Computed values

formula & symmetry & case & theory & remark & result & observed \\
\hline
ZrHfMo4N6 & P-3m1 & -2% uniaxial strain along [0001] & PET-MAD-S 1.6 (machine-learned potential) & - & energy relative to the unstrained cell 5.912 meV/atom; uniaxial stress, positive in tension -8.591 GPa & - \\
L11 NiCu & - & - & AM05 & doubtful & density of states within about 0.2 eV of the Fermi level 0.914 states/eV per atom; spin polarisation near the Fermi level -25.51 % & - \\
cubic zinc oxide & F$\bar{4}$3m, no. 216 & - & MACE-MPA-0+D3(BJ) (machine-learned potential) & - & volume 12.2 Å³/atom & ZnO (P63mc): volume 11.90 Å³/atom (293 K, diffraction) \\
orthorhombic Ni$_2$AuSn & Cmcm, no. 63 & +1.2% biaxial strain in the (001) plane & PET-MAD-S 1.6 (machine-learned potential) & - & volume 14.6 Å³/atom & - \\